Simulation summary

ZnTe in No. 181
functional: bond-order (force field)
remark: doubtful: it relaxed to a cell whose proportions differ from the given one's by over 8%
volume: 24.6 Å³/atom
measured: ZnTe (F-43m): volume 28.22 Å³/atom (diffraction)

TiO2-II in Pbcn
functional: rigid-ion Morse (force field)
volume: 10.4 Å³/atom
measured: TiO2 (P42/mnm): volume 10.39 Å³/atom (300 K, diffraction)